First-principles data

When BaMgAuAg (space group R3m) is calculated with DFT-HSE06, the lowest optical phonon at the zone centre (negative if imaginary) is 60.35 cm⁻¹.
We ran DFT-r2SCAN on SrCuIn (space group C2/m) and found that its electron-phonon coupling constant λ is 0.398 and its electrons' mean free path at 300 K is 6.708 nm.
When CdBe4Te5 (space group I-4m2) (+1.6% [001] uniaxial strain) is calculated with DFT-PBEsol, the lowest optical phonon at the zone centre (negative if imaginary) is 39.80 cm⁻¹.
We ran r²SCANh on Nb2CaO6 (space group C2/m) and found that its computed band gap is 5.05 eV.
When Ca2YS3 (space group P-3m1) (-3% uniaxial strain along [0001]) is calculated with PET-OMat-S (machine-learned potential), the lowest optical phonon at the zone centre (negative if imaginary) is 119.5 cm⁻¹.
We ran DFT-PBEsol on Ba2ZrTiN4 (space group P4mm) (-1.2% biaxial strain in the (001) plane) (remark: without LO-TO splitting) and found that its highest zone-center phonon frequency is 762 cm⁻¹.
We ran DFT-r2SCAN on CuNb (space group P4/mmm) and found that its resistivity times mean free path, ρλ (in the basal plane) is 4.750 10⁻¹⁶ Ω m² and its resistivity times mean free path, ρλ (along c) is 11.48 10⁻¹⁶ Ω m².
When TaGeSb (space group P4/nmm) is calculated with PET-OMat-S (machine-learned potential), the formation energy is -0.19 eV per atom.
We ran PET-OMat-S (machine-learned potential) on PtAuMoTa (space group Pmmm) and found that its shear modulus (Hill average) is 88.57 GPa, its Young's modulus (Hill average) is 234.3 GPa, its Poisson's ratio (Hill average) is 0.323, its longitudinal speed of sound in a polycrystal is 4.465 km/s, its transverse speed of sound in a polycrystal is 2.285 km/s and its elastic Debye temperature is 300.1 K.
We ran DFT-HSE06 on FeF4 (space group Cmmm) (uniaxially strained by +1.5% along [100], zero transverse strain) (remark: not the ground state) and found that its computed band gap is 2.71 eV.
When AlCu2 (space group P-3m1) is calculated with PBEsol+D3, the density of states within about 0.2 eV of the Fermi level is 0.217 states/eV per atom.
We ran DFT-HSE06 on BAl3N3P (space group Amm2) and found that its computed band gap is 1.65 eV.
When Sn2CGe (space group R3m) is calculated with DFT-HSE06, the volume is 21.9 Å³ per atom.
We ran DFT-PBEsol on CdPbSnS3 (space group Pmn21) and found that its density is 6.397 g/cm³, its mean distance to the nearest neighbour is 2.632 Å, its lattice constant a is 3.933 Å, its lattice constant b is 5.966 Å, its lattice constant c is 11.83 Å and its mean distance from Pb to its 6 nearest neighbours is 2.968 Å.
In the lab, ScN (Fm-3m) shows a volume of 11.46 Å³/atom (diffraction). We ran OFR2 on rock-salt ScN (space group Fm-3m) and found that its volume is 11.3 Å³ per atom.
When AgGaSe2 (I-42d) at ambient pressure is measured, the volume is 24.26 Å³/atom (diffraction). We ran WC on chalcopyrite AgGaSe2 (space group I-42d) (at 3 GPa) and found that its volume is 23.4 Å³ per atom.
When YScIn6 (space group P4/mmm) is calculated with DFT-HSE06, the bulk modulus is 61 GPa.
We ran EAM (force field) on AuTa (space group P4/nmm) (-1.2% [100] uniaxial strain) and found that its energy relative to the unstrained cell is 1.026 meV/atom and its uniaxial stress, positive in tension is -1.639 GPa.
As measured, unstrained ScCuO2 (delafossite, R-3m) has a = 3.22, c = 17.099 Å. We ran DFT-r2SCAN on delafossite ScCuO2 (space group R-3m) (-3.6% uniaxial strain along [0001]) and found that its lattice constant a is 3.270 Å, its lattice constant c is 16.48 Å, its density is 4.587 g/cm³, its mean distance to the nearest neighbour is 1.872 Å, its shortest distance from Sc to its first shell of neighbours is 2.116 Å and its longest distance from Sc to its first shell of neighbours is 2.116 Å.
We ran PBEsol+DMFT on MoCl3 (space group R-3c) (remark: not the ground state) and found that its largest lasting moment of a d shell in the paramagnet is 2.799 μB and its largest instantaneous moment of a d shell is 2.994 μB.
When BiCaSe3 (space group C2/m) is calculated with WC (remark: doubtful: it includes the strain energy of another functional's geometry), the formation energy is -0.84 eV per atom.
When RuCuP (space group F-43m) is calculated with DFT-PBEsol, the resistivity at 300 K is 14.0 μΩ cm.
We ran PET-OMat-S (machine-learned potential) on In3Ni2Sr (space group P6/mmm) and found that its lowest optical phonon at the zone centre (negative if imaginary) is 50.99 cm⁻¹.
We ran DFT-r2SCAN on IrNaCs2Cl6 (space group Fm-3m) (+1.6% [110] uniaxial strain) and found that its lowest optical phonon at the zone centre (negative if imaginary) is 48.66 cm⁻¹, its mean electronic relative permittivity is 3.059 and its long-wavelength refractive index (mean over directions) is 1.749.
We ran r²SCAN+SOC on CuScMg (space group Cmcm) and found that its volume is 18.2 Å³ per atom.
When TaHfSi2C4 (space group P3m1) is calculated with DFT-PBEsol, the volume is 12.5 Å³ per atom.
We ran rev-vdW-DF2 on MgAuCaSi2 (space group I-4m2) and found that its elastic constant C33 is 158.5 GPa, its elastic constant C44 is 51.88 GPa, its Poisson's ratio (Hill average) is 0.247, its longitudinal speed of sound in a polycrystal is 5.017 km/s, its transverse speed of sound in a polycrystal is 2.907 km/s and its elastic Debye temperature is 358.1 K.
We ran DFT-HSE06 on Sn2La (space group P-3m1) (same cell size and shape as SrSn2) and found that its density of states within about 0.2 eV of the Fermi level is 0.919 states/eV per atom and its mean Fermi velocity is 4.979 10⁵ m/s.
We ran MACE-MPA-0 (machine-learned potential) on IrTi3 (space group Immm) and found that its lowest optical phonon at the zone centre (negative if imaginary) is 129.6 cm⁻¹.
We ran DFT-PBEsol on PtRh2LaB (space group P4/mmm) and found that its resistivity at 300 K is 17.7 μΩ cm.
When Ga2ZrGe (space group P4/mmm) is calculated with DFT-PBEsol (remark: doubtful), the lowest optical phonon at the zone centre (negative if imaginary) is 39.16 cm⁻¹.
We ran DFT-PBEsol on Na4Fr4Te3Se (space group I4mm) (remark: without LO-TO splitting) and found that its highest zone-center phonon frequency is 184 cm⁻¹.